{"formula": "β-TiLi2O3", "sg": "C2/c, No. 15", "case": "+2% biaxial strain in the (100) plane, other dimensions held", "xc": "PBE", "total energy per atom referenced to zero strain [meV/atom]": 4.695, "mean in-plane stress (negative in compression) [GPa]": 4.439}
{"formula": "BiSbTe3", "sg": "P21/m, No. 11", "case": "+0.5% biaxial strain in the (001) plane", "xc": "LDA", "total energy per atom referenced to zero strain [meV/atom]": 0.330, "mean in-plane stress (negative in compression) [GPa]": 0.315}
{"formula": "FeO", "sg": "Fm-3m", "xc": "LDA", "D(E) averaged from about 0.2 eV below to about 0.2 eV above E_F [states/eV per atom]": 0.674, "average electron speed at the Fermi level [10⁵ m/s]": 3.103, "degree of spin polarisation around E_F [%]": -94.02, "largest single-site spin moment (m_max) [μ_B]": 3.420, "lab value": "ordered moment = 4.03 μB (for Fe, for the composition Fe₀.₉₉O, at 8 K, by neutron diffraction, on a powder)"}
{"formula": "Ni6CoMn", "sg": "P4/mmm, No. 123", "case": "-0.8% biaxial strain in the (001) plane", "xc": "AM05", "remark": "doubtful: it includes the strain energy of another functional's geometry", "total energy per atom referenced to zero strain [meV/atom]": 0.652}
{"formula": "MgZnO2", "sg": "Pmn21", "case": "+3% uniaxial strain along [010], other dimensions held", "xc": "PET-OMat-S (machine-learned potential)", "total energy per atom referenced to zero strain [meV/atom]": 4.889, "stress along the uniaxial loading direction (positive for tension) [GPa]": 4.077}
{"formula": "NaAgSe", "sg": "P4/nmm", "xc": "PBE", "ΔH_f [eV per atom]": -0.67}
{"formula": "HfGeTi2O8", "sg": "P422, No. 89", "case": "at 15 GPa", "xc": "PBE", "a-axis length [Å]": 4.881, "unit-cell edge length c [Å]": 4.785, "mass density [g cm⁻³]": 6.917, "average nearest-neighbor distance ⟨d_NN⟩ [Å]": 1.909, "shortest Hf–neighbor distance in the first coordination shell [Å]": 2.138, "maximum distance from Hf to its first-shell neighbors [Å]": 2.138}
{"formula": "zincblende GaP", "xc": "SCAN", "remark": "without LO-TO splitting", "ω_max(Γ) [cm-1]": 360, "lab value": "highest zone-centre phonon = 365 cm⁻¹ (zincblende, quoted experimental phonon frequency)"}
{"formula": "Ta2Al3C4", "sg": "P63/mmc", "case": "+2% uniaxial strain along [1-100]", "xc": "PET-MAD-S 1.6 (machine-learned potential)", "total energy per atom referenced to zero strain [meV/atom]": 4.861, "stress along the uniaxial loading direction (positive for tension) [GPa]": 7.058}
{"formula": "IrMnNaO4", "sg": "P4322, No. 95", "xc": "PBE+U", "largest single-site spin moment (m_max) [μ_B]": 4.420}
{"formula": "CoGe", "sg": "P213, No. 198", "case": "on the lattice of CoSi", "xc": "PBE", "lowest optical-branch frequency at the BZ center (negative for an imaginary mode) [cm-1]": 166.4}
{"formula": "CuAu-ordered Ga2PAs", "sg": "P-4m2, No. 115", "xc": "MACE-MPA-0 (machine-learned potential)", "lowest optical-branch frequency at the BZ center (negative for an imaginary mode) [cm-1]": 88.71}
{"formula": "GaFe2O4", "sg": "Imma, No. 74", "case": "-0.5% biaxial strain in the (100) plane", "xc": "WC", "magnetic moment per atom [Bohr magnetons per atom]": 0.07, "lab value": "unstrained GaFe2O4 (spinel, Fd-3m): saturation moment per atom = 0.667 μB (slowly cooled)"}
{"formula": "TaFePb2O6", "sg": "P4/mmm, No. 123", "case": "+0.8% biaxial strain in the (001) plane", "xc": "PBEsol", "remark": "not the ground state", "calculated band-gap energy [eV]": 0.00}
{"formula": "CuAl", "sg": "Pm-3m, No. 221", "case": "started as CsCl type", "xc": "PBEsol", "D(E) averaged from about 0.2 eV below to about 0.2 eV above E_F [states/eV per atom]": 0.322, "average electron speed at the Fermi level [10⁵ m/s]": 8.945}
{"formula": "Sn3Ge4Se4Te3", "sg": "R3m, No. 160", "case": "+1.6% biaxial strain in the (0001) plane", "xc": "PBEsol", "(0001) out-of-plane strain [%]": -1.713}